First-principles data

[GLLB-SC] trigonal SrPbZn2O2S2 (#156), +1.2% uniaxial strain along [11-20]: calculated smallest direct gap = 4.073 eV
[r²SCAN+SOC] orthorhombic Ta12RhAuSb2 (#25), -0.8% biaxial strain in the (001) plane: volume = 17.6 Å³ per atom
[GLLB-SC] KAg3ZrSe2S2 (Cmm2): hole mass (harmonic mean over directions) = 0.851 m_e
[DFT-r2SCAN] orthorhombic Ba3Ge4 (#71), at 4.5 GPa: longest distance from Ge to its first shell of neighbours = 2.508 Å, change in volume = -9.203 %
[RS-DDH+SOC] rhombohedral krypton (#166), at 8 GPa: calculated band gap = 10.82 eV [expt.: Kr (Fm-3m) at ambient pressure: band gap 11.59 eV]
[DFT-PBEsol] ZnCdTe2 (P-4m2): volume = 31.0 Å³ per atom
[DFT-r2SCAN] cubic LiTiCoSn (#216): hole mass (harmonic mean over directions) = 1.253 m_e, shear modulus (Hill average) = 77.26 GPa, Young's modulus (Hill average) = 194.7 GPa, elastic constant C11 = 224.5 GPa, elastic constant C12 = 90.30 GPa
[PET-OMAD-S (machine-learned potential)] trigonal zinc sulfide (#156), -2.4% biaxial strain in the (11-20) plane: volume = 18.7 Å³ per atom [expt.: unstrained ZnS (8-layer polytype, P63mc): volume 19.71 Å³/atom (diffraction)]
[DFT-r2SCAN] Co3RuNi4Si4 (Cm): volume = 11.1 Å³ per atom
[DFT-HSE06] monoclinic Al2B4PAs5 (#8): calculated band gap = 1.21 eV
[r²SCAN+rVV10] orthorhombic chromium monoboride: volume = 8.2 Å³ per atom [expt.: volume 8.50 Å³/atom (diffraction)]
[evGW0@r²SCAN] monoclinic C5H5BO4 (#14), -2.4% biaxial strain in the (001) plane: calculated band gap = 5.39 eV
[HSE12+SOC] La2Au3Al4Ge (P-4m2), -3% uniaxial strain along [100], other dimensions held: calculated band gap = 0.00 eV
[SevenNet-l3i5 (machine-learned potential)] orthorhombic In4CO4 (#36): shear modulus (Hill average) = 25.70 GPa, Young's modulus (Hill average) = 68.45 GPa, Poisson's ratio (Hill average) = 0.332, longitudinal speed of sound in a polycrystal = 4.449 km/s, transverse speed of sound in a polycrystal = 2.232 km/s, elastic Debye temperature = 278.6 K
[vdW-DF3-opt2] tetragonal Mg2Au5P2 (#123), on the lattice of Mg2Pd5P2: density of states within about 0.2 eV of the Fermi level = 0.227 states/eV per atom
[revPBE0] cubic KAcCl4 (#227): calculated band gap = 6.13 eV
[DFT-r2SCAN] tetragonal V2Cr3 (#139), -3% biaxial strain in the (001) plane: volume = 11.5 Å³ per atom
[LDA+U] elpasolite Cs2NaInF6: shear modulus (Hill average) = 27.88 GPa, Young's modulus (Hill average) = 71.23 GPa, elastic constant C11 = 97.41 GPa, elastic constant C12 = 31.33 GPa, elastic constant C44 = 24.89 GPa
[DFT-r2SCAN] monoclinic InSbS2 (#12) (remark: doubtful): hole mass (harmonic mean over directions) = 0.313 m_e
[PET-OMat-S (machine-learned potential)] monoclinic Mg3HfSe2Br6 (#14): shear modulus (Hill average) = 10.69 GPa, Young's modulus (Hill average) = 25.42 GPa, Poisson's ratio (Hill average) = 0.189, longitudinal speed of sound in a polycrystal = 2.600 km/s, transverse speed of sound in a polycrystal = 1.611 km/s, elastic Debye temperature = 170.5 K
[DFT-PBEsol] orthorhombic SrLi2Pd (#63): formation energy = -0.29 eV per atom
[DFT-r2SCAN] monoclinic CrTa4NbSi6 (#10): bulk modulus = 143 GPa
[DFT-PBEsol] Ta5NbS8 (Pm): density of states within about 0.4 eV of the Fermi level = 0.365 states/eV per atom
[rSCAN] rocksalt aluminum nitride: hole mass (harmonic mean over directions) = 0.573 m_e